First-principles data

Ba4NaSb3O12 [Im-3m]; r2SCAN0; heat of formation -2.4 eV atom⁻¹
α-moly disilicide [I4/mmm]; r2SCAN0; single-crystal elastic constant C33 589 GPa; single-crystal elastic constant C44 238 GPa; single-crystal elastic constant C66 222 GPa [experiment: C33 = 514.5 GPa, C44 = 204.2 GPa, C66 = 193.6 GPa]
FeGa3 (iron trigallide) [P42/mnm]; rVV10; longitudinal velocity of sound 5.17 km/s; transverse sound speed cT 3.04 km/s; θD 391 K [experiment: Debye temperature = 382 K (single crystal, calorimetric, T^3 term of heat capacity below 3 K)]
NbS2Cl2 [C2/m], structure relaxed with r2SCAN+rVV10; DD-r2SCANH with spin-orbit coupling; calculated smallest direct gap 2.94 eV
Ba3MgNb2O9 (barium magnesium niobium oxide) [P-3m1]; r2SCAN0; average volume per atom 13 Å³ per atom [experiment: volume = 13.65 Å³/atom (diffraction)]
Cr2O3 [R-3c]; vdW-DF2; bulk modulus B0 193 GPa [experiment: bulk modulus = 234 GPa]
tetragonal BiOBr [P4/nmm]; r2SCAN+rVV10, harmonic; highest vibrational frequency at Γ including longitudinal-transverse optical splitting 526 cm-1
Pd2ZrIn [Fm-3m]; BEEF-vdW, with its ensemble's spread; heat of formation -0.7 eV atom⁻¹
trirutile-type magnesium ditantalate; B3LYP; high-frequency relative permittivity 4.41
HgTlCl3 [Pnma]; DFT-HSE06; calculated band gap 4.1 eV [experiment: band gap = 2.74 eV (single crystal, 292 K, optical absorption edge)]
NiCr2O4 [Fd-3m]; BEEF-vdW; a-axis length 8.396 Å [experiment: a = 8.32 Å (H1_1 (spinel type), diffraction)]
Ca2N [R-3m]; rev-vdW-DF2; G (polycrystalline average) 16.4 GPa; isotropic modulus of elasticity E 42.7 GPa; ν_iso 0.306; single-crystal elastic constant C11 105 GPa; single-crystal elastic constant C12 28.8 GPa; single-crystal elastic constant C13 6.6 GPa
NaCl-type stannous telluride; HSEsol; calculated smallest direct gap 0.07 eV [experiment: band gap = 0.2 eV]
cubanite (Fe2CuS3); RPBE; bulk modulus B0 57 GPa [experiment: bulk modulus = 55.3 GPa (orthorhombic cubanite, single crystal, 300 K, single-crystal X-ray compression)]
MoF5 (molybdenum(V) fluoride) [C2/m]; revPBE (remark: it relaxed far from the starting structure); spin magnetic moment μS on the molybdenum atom 0.46 Bohr magnetons
SrFe2As2 (strontium iron arsenide) [I4/mmm]; r2SCAN+D4; heat of formation -0.6 eV atom⁻¹
zircon-type terbium orthovanadate; rev-vdW-DF2; a-axis length 7.172 Å; c 6.304 Å [experiment: a = 7.166, c = 6.317 Å (zircon, powder x-ray diffraction)]
Gd2O3 [Ia-3]; revPBE+D3; heat of formation -3.5 eV atom⁻¹ [experiment: formation enthalpy = -1819.6 kJ/mol, or -3.7718 eV/atom (298.15 K)]
K3Cr2P3S12 [P21/c]; r2SCAN+rVV10; heat of formation -0.9 eV atom⁻¹
RbTiO(PO4) (RTP) [Pna21]; DFT-PBEsol; heat of formation -2.7 eV atom⁻¹
cubic sodium chlorate; DFT-PBEsol; average volume per atom 14 Å³ per atom [experiment: volume = 14.12 Å³/atom (diffraction)]
tellurantimony (diantimony tritelluride); vdW-DF3-opt2; heat of formation -0.1 eV atom⁻¹ [experiment: formation enthalpy = -56.5 kJ/mol (rhombohedral, 298 K)]
alpha-zirconium tungstate; DFT-PBEsol; a-axis length 9.200 Å [experiment: a = 9.154 Å (cubic)]
barite-type barium chromate(VI), geometry optimized with r2SCAN; B3LYP; calculated band gap 4.7 eV [experiment: band gap = 2.63 eV (powder, UV-visible diffuse reflectance)]